First-principles data

[r²SCAN] AuAc [Cmcm, orthorhombic]: volume per atom = 30.6 Å3/atom
[r²SCAN] AlAuPt2 [I4/mcm, tetragonal]: volume per atom = 15.4 Å3/atom
[r²SCAN] MgSc8SiS10 [P-1]: volume per atom = 19.8 Å3/atom
[r²SCAN] ZnY7S5 [Cmcm, orthorhombic]: volume per atom = 22.7 Å3/atom
[r²SCAN] Pd2Ti3Te [I4/mmm, tetragonal]: volume per atom = 19.9 Å3/atom
[r²SCAN] Nb4Zr5In5N6 [P3m1, trigonal]: volume per atom = 15.8 Å3/atom
[r2SCAN+rVV10] Cs3YRu4Si2P2 [Cmcm]: volume per atom = 33.4 Å3/atom
[r2SCAN+U] Mg4NiV3P16O48 [P-1]: volume per atom = 12.0 Å3/atom
[r²SCAN] Mg3Cu8GdSbSi4Te3Se12 [Pm, monoclinic]: volume per atom = 23.4 Å3/atom
[r2SCAN+U+rVV10] MoNiO4 [R-3, rhombohedral]: volume per atom = 13.2 Å3/atom
[r2SCAN+rVV10] TlCoO4H2 [Pc, monoclinic]: volume per atom = 9.7 Å3/atom
[HSE] GaFeLa2O6 [P21/c, monoclinic]: volume per atom = 12.0 Å3/atom
[r²SCAN] Fe4Ni5Al10 [P4/m]: volume per atom = 12.3 Å3/atom
[r2SCAN+rVV10] MgInO5P [Pnnm, orthorhombic]: volume per atom = 13.1 Å3/atom
[r²SCAN] Hg2Cu3Pt4 [Cmmm, orthorhombic]: volume per atom = 15.4 Å3/atom
[r²SCAN] CoLi2N [P-3m1, trigonal]: volume per atom = 10.8 Å3/atom
[r2SCAN+D4] Hf2Te7 [P21/m]: volume per atom = 32.9 Å3/atom
[r2SCAN+rVV10] Os2Te3Se [P21]: volume per atom = 21.0 Å3/atom
[r²SCAN] TaW4 [I4/m]: volume per atom = 16.2 Å3/atom
[r2SCAN+rVV10] Sr5Ir4As4Br2F4 [I4mm]: volume per atom = 19.6 Å3/atom
[r²SCAN] NbTi3N4 [Cmmm, orthorhombic]: volume per atom = 9.8 Å3/atom
[r²SCAN] Ga2Hg3S6 [P21, monoclinic]: volume per atom = 23.9 Å3/atom
[r²SCAN] PdCuO2 [Pmmm, orthorhombic]: volume per atom = 11.7 Å3/atom
[r²SCAN] Os2ZrSi2 [Pbcm, orthorhombic]: volume per atom = 14.9 Å3/atom
[r²SCAN] PbO2 [Pbca]: volume per atom = 12.7 Å3/atom [experimental value: PbO2 (P42/mnm): volume 13.88 Å³/atom (diffraction)]
[r²SCAN] Sn4Ni8AsTe7 [P63mc, hexagonal]: volume per atom = 21.0 Å3/atom
[r2SCAN+rVV10] BaO [F-43m, cubic]: volume per atom = 25.6 Å3/atom
[r²SCAN] PtBaSi [I41md, tetragonal]: volume per atom = 25.0 Å3/atom
[r2SCAN+rVV10] CaAl12Si4O27 [P-3]: volume per atom = 8.8 Å3/atom
[revTPSS] Ir3La [R-3m, rhombohedral]: volume per atom = 18.1 Å3/atom
[r²SCAN] Al6Co7Fe2 [R-3m, rhombohedral]: volume per atom = 11.9 Å3/atom
[GGA-PBEsol] Al4Co2LaCa [P21/m, monoclinic]: volume per atom = 18.1 Å3/atom